Calculated properties

According to GW (G₀W₀@PBE), MgS (P3m1, No. 156) has a calculated smallest direct gap of 4.876 eV.

According to GFN1-xTB (tight binding), TiPtSe4 (P-3m1, No. 164) (remark: doubtful: it relaxed to a cell whose proportions differ from the given one's by over 8%; without LO-TO splitting) has a highest zone-center phonon of 247 cm⁻¹.

According to HSE06, Cu3AsS3Se (Cm, No. 8) (remark: doubtful: it includes the strain energy of another functional's geometry) has a formation energy of -0.27 eV per atom.

According to PBEsol, Cu2Cr3VS8 (R-3m, No. 166) has an elastic constant C13 of 77.17 GPa, an elastic constant C33 of 146.6 GPa, an elastic constant C44 of 32.23 GPa, a largest spin moment on one atom of 2.563 μB, a Poisson's ratio (Hill average) of 0.345 and a longitudinal speed of sound in a polycrystal of 5.982 km/s.

According to r2SCAN, Ir7Zn (Fm-3m, No. 225) has a density of 20.63 g/cm³, a mean distance to the nearest neighbour of 2.718 Å, a lattice constant a of 7.687 Å and a mean distance from the Zn site to its 12 nearest neighbours of 2.718 Å.

In the lab, Al7As4Sb3 (alloy, F-43m) shows a band gap of 1.64 eV (film, photocurrent spectrum). According to HSE06, Al7As4Sb3 (R3, No. 146) (uniaxial strain ε = +1.6% along [0001]) has a calculated band gap of 1.82 eV.

According to HSE06, Ni4ZnO8 (R-3m, No. 166) (remark: doubtful) has a calculated band gap of 1.27 eV.

According to PBEsol+DMFT, Pd5AuIn4 (P4/mmm, No. 123) (biaxial ε∥ = +2%, (100) plane) has a largest lasting moment of a d shell in the paramagnet of 0.013 μB, a largest instantaneous moment of a d shell of 0.632 μB and a mass enhancement of the quasiparticles of 1.006.

According to vdW-DF-cx, Tl2PdF3Br (Amm2, No. 38) has a volume of 22.0 Å³ per atom.

At the r2SCAN level, HfTa3CN2 (Imm2) shows a density of 14.68 g/cm³, a mean distance to the nearest neighbour of 2.175 Å, a lattice constant a of 4.447 Å, a lattice constant b of 4.464 Å, a lattice constant c of 8.679 Å and a mean distance from the Ta site to its first shell of neighbours of 2.211 Å.

According to r2SCAN, Ca2Co2SiN (Immm, No. 71) (biaxial ε∥ = -0.5%, (010) plane) has a volume of 16.3 Å³ per atom.

At the r2SCAN level, U2Ni3Al (P63/mmc, No. 194) (remark: doubtful) shows a formation energy of -0.36 eV per atom.

Experiment gives unstrained Fe3Pt (Pm-3m) an ordered moment of 2.7 μB (for Fe). At the LDA (VWN) level, Fe3Pt (P2/m, No. 10) (constrained to the Fe3Ni lattice) shows a density of states within about 0.2 eV of the Fermi level of 1.127 states/eV per atom, a mean Fermi velocity of 3.034 10⁵ m/s, a spin polarisation near the Fermi level of -7.73 % and a largest spin moment on one atom of 2.308 μB.

According to HSE06, HfNi2Al5 (I4/mmm, No. 139) (-4.5% (001) biaxial strain, out-of-plane dimension fixed) has a density of states within about 0.2 eV of the Fermi level of 0.189 states/eV per atom.

At the PBEsol level, AmBr2 (P21/c) shows an electron effective mass of 0.26 electron masses.

According to r2SCAN, Pb3SeOI2 (Cm) (remark: doubtful) has a hole mass (harmonic mean over directions) of 1.086 m_e.

In experiments on unstrained Mn4Si7 (P-4c2), the volume is 12.16 Å³/atom (diffraction). According to PET-OMAD-S (machine-learned potential), Mn4Si7 (P-4c2) (+1.6% uniaxial strain along [001]) has a volume of 11.7 Å³ per atom.

At the HSE06 level, CaIrPd (Imma) (remark: doubtful: the k-mesh, or the interpolation on it, may be too coarse) shows a density of states within about 0.2 eV of the Fermi level of 0.362 states/eV per atom.

Experiment gives H3PO4 (P212121) a volume of 9.15 Å³/atom (295 K, diffraction). At the r²SCAN+D3(BJ) level, H3PO4 (Cm, No. 8) shows a volume of 8.7 Å³ per atom.

At the PBEsol level, Ca2RuCoSn4 (Amm2) shows a volume of 21.2 Å³ per atom.

At the PBEsol level, Sr2CoN2O8 (C2/m, No. 12) (at p = 8 GPa) shows a largest spin moment on one atom of 0.912 μB.

At the optB88-vdW level, ZnFe2Se4 (C2/m, No. 12) (remark: doubtful: it includes the strain energy of another functional's geometry) shows a formation energy of -0.24 eV per atom.

According to PBEsol, Mg8Cu5AuGe2 (C2/m, No. 12) (at p = 4 GPa) has a volume of 15.4 Å³ per atom.

At the MACE-MPA-0 (machine-learned potential) level, KHgTe (C2/m, No. 12) shows a formation energy of -0.62 eV per atom.